DFT results

Crystal  Symmetry  Case  Functional  Remark  Result  lab value
tetragonal Cd3SnSe4  I-42m, #121  -  PET-OMat-S (machine-learned potential)  -  wavenumber of the lowest-lying optical phonon at the Brillouin zone centre (negative if imaginary) 34.41 cm⁻¹  -
trigonal TiSn4C5  P3m1, #156  -  r2SCAN+rVV10  -  heat of formation 0.5 eV/atom  -
trigonal UBi2O6  P-3m1, #164  -  DFT-HSE06  -  calculated band gap Eg 2.7 eV  -
BeSnPAs  Cc  -  DFT-HSE06  -  heat of formation -0.3 eV/atom  -
B2 PdAl  Pm-3m, #221  +1.6% biaxial strain in the (001) plane  MS-PBEl  -  density of states within about 0.2 eV of the Fermi energy 0.315 states/eV per atom; ⟨vF⟩ 10.49 10⁵ m/s  -
monoclinic TaTi3Al8  Cm, #8  -  revTPSS  -  density of states within about 0.4 eV of the Fermi energy 0.434 states/eV per atom  -
W5Te8  C2/m  +1.5% uniaxial strain along [001]  DFT-r2SCAN  -  lattice constant a 12.59 Å; unit-cell edge length b 7.745 Å; c lattice constant 9.047 Å; density ρ 10.19 g/cm3; mean nearest-neighbour (NN) spacing 2.691 Å; minimum first-shell distance around W 2.651 Å  -
Ba2WO5  Pnma  -  HSE12s  -  calculated band gap Eg 4.5 eV  band gap = 3.9 eV (powder, UV-vis diffuse reflectance)
tetragonal YCrCo6  P4/mmm, #123  -  DFT-PBEsol  doubtful  volume per atom 12 A^3/atom  -
orthorhombic PbCu3S2Se2  Fmm2, #42  -  DFT-HSE06  -  density of states within about 0.2 eV of the Fermi energy 0.430 states/eV per atom  -
monoclinic NiVO4  P2/c, #13  -2.25% uniaxial strain along [010]  DFT-HSE06  -  magnetic moment per atom 0.2 μB/atom  -
orthorhombic Ti3Rh2Cu2Al  Pmm2, #25  -  DFT-r2SCAN  -  R(589 nm) 53.49 %; n at 589 nm 3.155; extinction coefficient at 589 nm 3.142; n at 193 nm 1.251; extinction coefficient at 193 nm 2.106  -
tetragonal Sr2PtCoSi2  P-4m2, #115  -  MS-PBEl  -  density of states within about 0.2 eV of the Fermi energy 0.378 states/eV per atom  -
tetragonal GaBN2  P-4m2, #115  +2% uniaxial strain along [110]  DFT-r2SCAN  -  E_strain 3.334 meV/atom; uniaxial stress σ (positive in tension) 6.701 GPa  -
Nb2Re2STe7  P3m1  -  r2SCAN+rVV10  -  density of states within about 0.4 eV of the Fermi energy 0.477 states/eV per atom; maximum local spin moment 0.796 Bohr magnetons  -
trigonal VSn4Te10  P-3m1, #164  -2% uniaxial strain along [11-20]  HSE06+D3(BJ)  -  volume per atom 28 A^3/atom  -